Formula  Space group  System  Functional  Remark  Result  expt.
hexagonal Mo3 N4 Ti1  P6̄m2, #187  manganese substituting for molybdenum (site 2 of 2), on 1 of 12 sublattice sites  DFT (PBEsol)  -  mean density of states in a window of roughly ±0.4 eV centred on EF 0.451 states/eV per atom; spin polarization ratio near the Fermi energy -2.58 %; total magnetic moment per cell 1.937 μB; largest local magnetic moment (spin contribution) 1.859 μB  -
CaF2-type CoSi₂  -  -  DFT (PBEsol)  -  mean density of states in a window of roughly ±0.4 eV centred on EF 0.350 states/eV per atom  -
LiTi3S6  P-3m1  Hf substituting for Ti (site 2 of 2), 1 in 9  GFN1-xTB (tight binding)  doubtful: it relaxed to a cell whose proportions differ from the given one's by over 8%  mean density of states in a window of roughly ±0.4 eV centred on EF 0.811 states/eV per atom  -
tetragonal Cu2 Sc1 Y1  P4/mmm, #123  -  DFT (LDA)  -  mean density of states in a window of roughly ±0.4 eV centred on EF 0.775 states/eV per atom; excess enthalpy over a mechanical mixture of Pm3̄m YCu and Pm3̄m ScCu 30.66 meV atom⁻¹  -
monoclinic C1 Ge1 Si6  Cm, #8  -  DFT (PBEsol)  -  mean density of states in a window of roughly ±0.4 eV centred on EF 0.114 states/eV per atom; excess enthalpy over a mechanical mixture of Cm GeSi₃ and Cm CSi₃ 123.7 meV atom⁻¹  -
trigonal Bi2 Se1  P3̄m1, #164  iron substituting for bismuth (site 3 of 4), 12.5% Fe substitution  rev-vdW-DF2  -  mean density of states in a window of roughly ±0.4 eV centred on EF 0.652 states/eV per atom; spin polarization ratio near the Fermi energy -26.24 %; total magnetic moment per cell 2.399 μB; largest local magnetic moment (spin contribution) 2.388 μB  -
hexagonal Mo1 S4 Ta1  P6̄m2, #187  neutral tantalum on the molybdenum site, 24 atoms/cell  PBE+D3(BJ)  -  mean density of states in a window of roughly ±0.4 eV centred on EF 0.447 states/eV per atom  -
tetragonal C1 Ga2 Mn6 N1  P4/mmm, #123  copper substituting for manganese (next to 2 N), 16.7% Cu substitution  DFT (PBE)  -  mean density of states in a window of roughly ±0.4 eV centred on EF 0.748 states/eV per atom; spin polarization ratio near the Fermi energy -20.59 %; total magnetic moment per cell 7.344 μB; largest local magnetic moment (spin contribution) 2.046 μB  -
trigonal Al1 As2 B2 P1  P3m1, #156  neutral boron on the aluminum site (site 2 of 2), 48 atoms/cell  DFT (PBEsol)  -  mean density of states in a window of roughly ±0.4 eV centred on EF 0.099 states/eV per atom  -
ZrN  I4/mmm  -  DFT (PBE)  -  mean density of states in a window of roughly ±0.4 eV centred on EF 0.335 states/eV per atom; isotropically averaged Drude plasma energy 8.660 eV; unscreened plasma energy in the basal plane 8.666 eV; c-axis unscreened plasma energy 8.646 eV; (ρλ)_avg over directions 6.795 10⁻¹⁶ Ω m²; ab-plane ρ × λ 6.784 10⁻¹⁶ Ω m²  ZrN (Fm-3m): plasma energy = 7.35 eV (film, 295 K, Drude-Lorentz fit to published optical spectra), plasma energy = 8.07 eV (at room temperature, by spectroscopic ellipsometry, on an epitaxial film)
monoclinic ordered PtS₀.₂₅Se₁.₇₅  Pm, #6  arsenic substituting for selenium (site 5 of 5), 14.3% As substitution  rev-vdW-DF2  -  mean density of states in a window of roughly ±0.4 eV centred on EF 0.240 states/eV per atom  -
zinc blende MnN  -  oxygen substituting for nitrogen, on 1 of 16 sublattice sites  DFT (PBEsol)  -  mean density of states in a window of roughly ±0.4 eV centred on EF 0.936 states/eV per atom; spin polarization ratio near the Fermi energy -42.57 %; total magnetic moment per cell 16.63 μB; largest local magnetic moment (spin contribution) 1.880 μB  -
NbTi3C4  R-3m  neutral C vacancy (next to 6 Ti), 32-atom cell  DFT (LDA)  -  mean density of states in a window of roughly ±0.4 eV centred on EF 0.278 states/eV per atom  -
Hf2CN  R-3m  neutral N interstitial, 28-atom cell  DFT (PBE)  -  mean density of states in a window of roughly ±0.4 eV centred on EF 0.205 states/eV per atom  -
TaHf5CN5  P3m1  P substituting for C, 1 in 4  AM05  doubtful: the cells may differ in a second way, such as a distortion that only some of them made, so their differences needn't come from the stated change  mean density of states in a window of roughly ±0.4 eV centred on EF 0.280 states/eV per atom  -
Sr2RuSnO6  I4/m  Ga substituting for Sn, 1 in 4  DFT (PBEsol)  -  mean density of states in a window of roughly ±0.4 eV centred on EF 0.328 states/eV per atom; spin polarization ratio near the Fermi energy -76.89 %; total magnetic moment per cell 9 μB; largest local magnetic moment (spin contribution) 1.161 μB  -
trigonal B4 Nb1 Ti1  P3̄m1, #164  neutral niobium-site vacancy, 54 atoms/cell  DFT (r2SCAN)  -  mean density of states in a window of roughly ±0.4 eV centred on EF 0.196 states/eV per atom  -
CuNi3  Pm-3m  -  DFT (PBEsol)  -  mean density of states in a window of roughly ±0.4 eV centred on EF 1.316 states/eV per atom; spin polarization ratio near the Fermi energy -45.67 %; Hill shear modulus 91.56 GPa; E_Hill 240.5 GPa; largest local magnetic moment (spin contribution) 0.467 μB; mixing energy relative to Cu and Ni in the Fm3̄m structure 36.31 meV atom⁻¹  -
trigonal Pt3 S2 Se4  P3m1, #156  chlorine substituting for sulfur (site 1 of 2), on 1 of 8 sublattice sites  rev-vdW-DF2  -  mean density of states in a window of roughly ±0.4 eV centred on EF 0.282 states/eV per atom  -
hexagonal B2 Mo1  P6₃/mmc, #194  -  DFT (LDA)  doubtful  mean density of states in a window of roughly ±0.4 eV centred on EF 0.293 states/eV per atom  -
orthorhombic Nb1 Si4 Y1  Amm2, #38  neutral carbon interstitial, 30 atoms/cell  DFT (PBE)  -  mean density of states in a window of roughly ±0.4 eV centred on EF 0.368 states/eV per atom  -
rock salt HfN  -  niobium substituting for hafnium, on 1 of 27 sublattice sites  DFT (PBEsol)  -  mean density of states in a window of roughly ±0.4 eV centred on EF 0.298 states/eV per atom  -
tetragonal Fe3 Ga1 Mn3 P1  P4̄m2, #115  -  DFT (PBEsol)  -  mean density of states in a window of roughly ±0.4 eV centred on EF 0.790 states/eV per atom; spin polarization ratio near the Fermi energy -4.43 %; largest local magnetic moment (spin contribution) 2.088 μB  -
rhombohedral Ni3 Pt1 Si4  R3, #146  germanium substituting for silicon (next to 6 Ni, 1 Pt and 6 Si), 12.5% Ge substitution  DFT (r2SCAN)  -  mean density of states in a window of roughly ±0.4 eV centred on EF 0.347 states/eV per atom  -